Computed values

formula	space group	functional	result	measured
LaSr2NaTe4	P2/m, No. 10	r2SCAN	volume per atom 36 Å3/atom	-
SrBrI	C2/m, No. 12	DD-RSH-CAM	calculated band-gap energy 6.4 eV	SrBrI (Pnma): optical gap 5.7 eV (78 K)